With PBE+D3, we obtain for the (11-20) Al2PAs surface in R3m, #160 (5.9 Å film) an electron affinity (EA) of 5.1 eV.
With GGA-PBEsol, we obtain for the (11-20) surface of TaPbS2 in P63/mmc (5.1 Å film) (remark: doubtful: it includes the strain energy of another functional's geometry) an E_surf of 1.2 J m-2.
Calculations on cobalt on the chromium site in CdCr2S4 thiospinel (25% Co) with HSE yield a total magnetic moment per cell of 9 Bohr magnetons and a maximum spin magnetic moment on a single atom of 3.077 Bohr magnetons.
With PBE+D3(BJ), we obtain for a 2D form of WMoS4 in Cm, #8 (1 layer) a theoretical bandgap of 1.8 eV. As measured, WMoS4 (alloy, P63/mmc) has an optical gap of 1.87 eV (1 layer, reflectance contrast at room temperature).
Calculations on the (110) theta-Al2O3 surface (11.4 Å film) with PBE+D3(BJ) yield a theoretical bandgap of 3.3 eV. As measured, bulk Al2O3 (θ, C2/m) has a band gap of 7.4 eV.
Calculations on HfMoWTiO8 in Pmmm with AM05+U yield a theoretical bandgap of 0.0 eV.
Calculations on the (010) In2GaAl2As5 surface in Cm, #8 (8.3 Å film) with LDA (remark: doubtful: it includes the strain energy of another functional's geometry) yield an E_surf of 0.8 J m-2.
With GGA-PBEsol, we obtain for the (10-10) NbW2 surface in P-3m1, #164 (15.6 Å film) a WF of 4.3 eV.
Calculations on aluminum on the chromium site in rutile-type CrO2 (1 in 8) with GGA-PBEsol yield a DOS within ~0.4 eV of E_F of 0.387 states/eV per atom, a spin polarisation of the electronic states near the Fermi level of 98.61 %, a total magnetic moment per cell of 13 Bohr magnetons and a maximum spin magnetic moment on a single atom of 2.001 Bohr magnetons.
With r²SCAN, we obtain for the (11-20) Ga2CO surface in R3m, #160 (8.2 Å film) a theoretical minimum direct band gap of 0.404 eV.
With LDA, we obtain for δ-WN in P-6m2, #187 (under +0.8% of biaxial strain in the (0001) plane) a DOS within ~0.4 eV of E_F of 0.497 states/eV per atom.
With MACE-MPA-0 (machine-learned potential), we obtain for Ruddlesden-Popper Rb2CdCl4 a cell volume per atom of 33 Å³/atom.
Calculations on sodium on the magnesium site (site 2 of 2) in Mg6CdZnSe8 in Cmmm, #65 (1 in 12) with LDA yield a unit cell dimension a of 7.634 Å, a unit cell dimension b of 21.75 Å, a c-axis length of 3.830 Å, a mean dopant–neighbour distance over the 6 closest atoms of 2.811 Å and a volume change per atom of 0.726 %.
With LDA, we obtain for CaHfSi2 in Amm2, #38 an enthalpy of formation of -0.6 eV/atom.
With HSEsol, we obtain for a 2D form of Si a WF of 4.7 eV.
With HSE06@PBE, we obtain for ferroelectric LiNbO3 in R3c, #161 a theoretical bandgap of 5.5 eV. Experimentally, it has an optical gap of 3.68 eV (direct, stoichiometric composition).
With revPBE, we obtain for Mg6P3BrCl2 in R32, #155 a m_e* of 0.30 m_0.
Calculations on AgF2 in P21/c, #14 with PBE+D3(BJ) yield a theoretical bandgap of 0.0 eV. As measured, AgF2 (alpha-AgF2, Pbca) has a band gap of 2.2 eV (ceramic, spectroscopic ellipsometry).
With GGA-PBEsol, we obtain for InGaBP3 in P3m1, #156 a wavenumber of the lowest-lying optical phonon at the Brillouin zone centre (negative if imaginary) of 55.01 cm-1.
Calculations on Hf3Mo2WN6 in P-62m, #189 with vdW-DF-C09 (remark: doubtful: it includes the strain energy of another functional's geometry) yield a formation energy referenced to the P-6m2 phases of HfWN2 and HfMoN2 of -1.715 meV per atom.
With r²SCAN, we obtain for SnSi3 in Fmm2, #42 a theoretical bandgap of 0.3 eV.
With GGA-PBEsol, we obtain for Y2AlSi2 in Immm (remark: doubtful: it includes the strain energy of another functional's geometry) an enthalpy of formation of -0.8 eV/atom.
Calculations on the (11-20) RhCo surface in P-6m2, #187 (9.3 Å film) with GGA-PBE yield a magnetic moment per atom of 1.3 μ_B/atom.
Calculations on W3Mn in R-3m, #166 with MACE-MPA-0 (machine-learned potential) yield a wavenumber of the lowest-lying optical phonon at the Brillouin zone centre (negative if imaginary) of 101.3 cm-1.
With SevenNet-l3i5 (machine-learned potential), we obtain for damiaoite (PtIn2) a cell volume per atom of 23 Å³/atom. Experimentally, it has a volume of 21.48 Å³/atom (diffraction).
With rVV10, we obtain for CrAlO2Cl2 in Pmm2, #25 a maximum spin magnetic moment on a single atom of 2.356 Bohr magnetons.
With GGA-PBE, we obtain for a neutral titanium vacancy (next to 3 C and 3 N) in Ti2CN in R-3m, #166 (32-atom cell) a mean outward NN displacement Δr around the defect of 0.069 Å and a largest displacement magnitude among host-lattice atoms of 0.110 Å.
With r²SCAN, we obtain for LuScGeSiO7 in P1 a cell volume per atom of 13 Å³/atom.
With LDA, we obtain for a slab model of the (001) surface of Ba2CuO3 (about 13 Å thick (on the ordered crystal's own axes)) a theoretical bandgap of 0.0 eV.
With GGA-PBE, we obtain for Ga2AlAs2Sb in P3m1 a unit cell dimension a of 4.179 Å, a c-axis length of 10.23 Å, a volumetric mass density of 4.701 g cm⁻³, an average distance from each atom to its closest neighbor of 2.522 Å and a shortest interatomic contact of 2.488 Å.
With GGA-PBE, we obtain for a neutral bismuth vacancy in cubic Li3Bi (32-atom cell, Li-rich) a ΔE_f of 0.8 eV.
With r²SCAN, we obtain for substitutional silicon in a sheet of C (1 in 32) (remark: doubtful) an electron affinity (EA) of 4.3 eV.